Crystal, Space group, lab value, Functional, Remark, ω_max(Γ) [1/cm]
MgGeO3, "R32, No. 155", "MgGeO3 (R-3): highest zone-centre phonon 719 cm⁻¹ (powder, 293 K, Raman spectroscopy)", PBEsol, without LO-TO splitting, 705
Li2O, Pnma, "Li2O (antifluorite, Fm-3m): highest zone-centre phonon 520 cm⁻¹ (powder, Raman spectroscopy)", PBEsol, without LO-TO splitting, 670